According to PBEsol, a neutral indium-site vacancy (site 1 of 2) in Al1 As3 Ga1 In1 (#25) (24-atom cell) has a theoretical max. energy gap near E_F of 0.380 eV and a theoretical energy separation between the highest filled and lowest empty states of 0.000 eV.
At the HSE06 level, InAlP2 (P-4m2) shows a theoretical max. energy gap near E_F of 2.301 eV and a theoretical energy separation between the highest filled and lowest empty states of 2.301 eV. Experimentally, Al0.5In0.5P (alloy, F-43m) has a smallest direct gap of 2.61 eV (film, 6e+17 carriers per cm³, p-type cladding layer in laser structure, photoreflectance).
At the LDA level, Br2 Cs2 I4 Sn1 (#139) shows a theoretical max. energy gap near E_F of 1.804 eV and a theoretical energy separation between the highest filled and lowest empty states of 0.030 eV. In the lab, Br2 Cs2 I4 Sn1 (alloy, Fm-3m) shows a band gap of 1.4 eV (film, from diffuse reflectance spectra).
At the AM05 level, diamond (carbon) shows a theoretical max. energy gap near E_F of 4.119 eV and a theoretical energy separation between the highest filled and lowest empty states of 4.119 eV. Experimentally, it has a band gap of 5.5 eV (diamond).
At the r2SCAN level, a neutral sulfur-site vacancy in ordered Rb2S0.5Te0.5 (#166) (24-atom cell) shows a theoretical max. energy gap near E_F of 1.498 eV and a theoretical energy separation between the highest filled and lowest empty states of 0.647 eV.
At the PW91 level, fluorine substituting for chlorine (site 2 of 3) in Br1 Cl5 Li6 (#10) (1 in 10) shows a theoretical max. energy gap near E_F of 4.855 eV and a theoretical energy separation between the highest filled and lowest empty states of 4.855 eV.
At the PBE+D3(BJ) level, Bi substituting for Sn in PbSnI4 (R-3m) (1 in 4) (remark: doubtful: the moment doesn't fit the electron count, so bands are partly filled on this k-mesh) shows a theoretical max. energy gap near E_F of 1.504 eV and a theoretical energy separation between the highest filled and lowest empty states of 0.000 eV.
At the HSE06 level, BN (F-43m) shows a theoretical max. energy gap near E_F of 5.777 eV and a theoretical energy separation between the highest filled and lowest empty states of 5.777 eV. Experiment gives it a band gap of 6.5 eV (cubic, 300 K).
According to PBEsol, Zn substituting for Ga (4-fold site) in Ga2AlInO6 (Cm) (1 in 6) (remark: doubtful: a missing or small moment may come from starting with too little spin, or none) has a theoretical max. energy gap near E_F of 2.045 eV and a theoretical energy separation between the highest filled and lowest empty states of 0.000 eV.
At the mBJ level, antimony substituting for arsenic in ordered InP0.5As0.5 (#31) (1 in 8) shows a theoretical max. energy gap near E_F of 0.897 eV and a theoretical energy separation between the highest filled and lowest empty states of 0.897 eV.
According to r2SCAN, a neutral oxygen interstitial in ReNCl4 (rhenium nitride tetrachloride) (#79) (24-atom cell) has a theoretical max. energy gap near E_F of 0.867 eV and a theoretical energy separation between the highest filled and lowest empty states of 0.867 eV.
According to LDA, a neutral molybdenum-site vacancy in K1 Mo3 Se3 (#176) (28-atom cell) has a theoretical max. energy gap near E_F of 0.256 eV and a theoretical energy separation between the highest filled and lowest empty states of 0.000 eV.
At the rSCAN level, selenium substituting for phosphorus in Al4 As2 P1 Sb1 (#111) (1 in 4) shows a theoretical max. energy gap near E_F of 0.891 eV and a theoretical energy separation between the highest filled and lowest empty states of 0.000 eV.
At the PBEsol level, ZnInGaO4 (indium gallium zinc oxide) (#160) shows a theoretical max. energy gap near E_F of 1.172 eV and a theoretical energy separation between the highest filled and lowest empty states of 1.172 eV. Experimentally, ZnInGaO4 (R-3m) has a band gap of 3.27 eV (powder, optical gap).
According to HSE06, Hf substituting for Zr in ZrTiO4 (P2/c) (1 in 6) has a theoretical max. energy gap near E_F of 4.454 eV and a theoretical energy separation between the highest filled and lowest empty states of 4.454 eV. As measured, undoped ZrTiO4 (alloy, Pbcn) has a band gap of 3.65 eV (diffuse reflectance at room temperature).
According to r2SCANh, Ga2 In1 O6 Sc1 (#146) has a theoretical max. energy gap near E_F of 4.325 eV and a theoretical energy separation between the highest filled and lowest empty states of 4.325 eV.
At the PBE0 level, N2 O1 Si1 Ti1 (#9) shows a theoretical max. energy gap near E_F of 4.564 eV and a theoretical energy separation between the highest filled and lowest empty states of 4.564 eV.
At the r2SCAN level, Br substituting for S in defect chalcopyrite CdGa2S4 (I-4) (1 in 20) shows a theoretical max. energy gap near E_F of 2.617 eV and a theoretical energy separation between the highest filled and lowest empty states of 0.000 eV. In the lab, undoped CdGa2S4 (defect chalcopyrite, I-4) shows a band gap of 3.44 eV (298 K).
At the rev-vdW-DF2 level, PbCl2-type tin(II) chloride shows a theoretical max. energy gap near E_F of 3.066 eV and a theoretical energy separation between the highest filled and lowest empty states of 3.066 eV. In the lab, SnCl2 (Pnma) shows a band gap of 3.9 eV (300 K, diffuse reflectance).
According to HSE06@PBE, neutral antisite germanium on the silicon sublattice in ordered Ge0.5Si0.5O2 (#20) (24-atom cell) has a theoretical max. energy gap near E_F of 5.782 eV and a theoretical energy separation between the highest filled and lowest empty states of 5.782 eV.
According to LDA, chlorine substituting for sulfur (site 5 of 6) in ordered SnS1.5Se0.5 (#8) (8.33% Cl) has a theoretical max. energy gap near E_F of 0.724 eV and a theoretical energy separation between the highest filled and lowest empty states of 0.000 eV.
According to PBEsol, ordered Ge0.125Si0.875 (#160) has a theoretical max. energy gap near E_F of 0.417 eV and a theoretical energy separation between the highest filled and lowest empty states of 0.417 eV.
According to WC, ordered CdS0.75Se0.25 (#156) has a theoretical max. energy gap near E_F of 0.650 eV and a theoretical energy separation between the highest filled and lowest empty states of 0.650 eV.
At the HSE06 level, a neutral mercury-site vacancy in Cd1 Hg1 Se3 Zn1 (#44) (30-atom cell) shows a theoretical max. energy gap near E_F of 0.984 eV, a theoretical energy separation between the highest filled and lowest empty states of 0.000 eV and a largest local spin magnetic moment μ_spin of 0.144 Bohr magnetons.
According to HSE06, wurtzite copper(I) hydride has a theoretical max. energy gap near E_F of 1.599 eV and a theoretical energy separation between the highest filled and lowest empty states of 1.599 eV.
According to PBEsol+D3, Cd5SSe4 (R3m) has a theoretical max. energy gap near E_F of 0.716 eV and a theoretical energy separation between the highest filled and lowest empty states of 0.716 eV.
According to PBE0@PBE, matlockite-type BaFCl has a theoretical max. energy gap near E_F of 7.649 eV and a theoretical energy separation between the highest filled and lowest empty states of 7.649 eV.
According to r2SCANh, MgZn2O3 (P3m1) has a theoretical max. energy gap near E_F of 2.683 eV and a theoretical energy separation between the highest filled and lowest empty states of 2.683 eV. As measured, MgZn2O3 (alloy, P63mc) has a band gap of 3.99 eV (film, optical transmission).
At the AM05 level, neutral antisite silicon on the zinc sublattice in ZnSiN2 (zinc silicon nitride) (#166) (28-atom cell) shows a theoretical max. energy gap near E_F of 1.647 eV and a theoretical energy separation between the highest filled and lowest empty states of 0.837 eV.
According to HSEsol, SiO2 (silicon dioxide) (#33) has a theoretical max. energy gap near E_F of 7.382 eV and a theoretical energy separation between the highest filled and lowest empty states of 7.382 eV. In experiments on SiO2 (quartz, P3121), the band gap is 9.3 eV (single crystal, 298 K, indirect).
According to HSE06@PBE, Cd5 Te6 Zn1 (#157) has a theoretical max. energy gap near E_F of 1.679 eV and a theoretical energy separation between the highest filled and lowest empty states of 1.679 eV.
According to HSE06, Ba2CaWO6 (I4/m) has a theoretical max. energy gap near E_F of 4.412 eV and a theoretical energy separation between the highest filled and lowest empty states of 4.412 eV. In experiments on it, the optical gap is 3.6 eV (at room temperature, from the onset of optical absorption).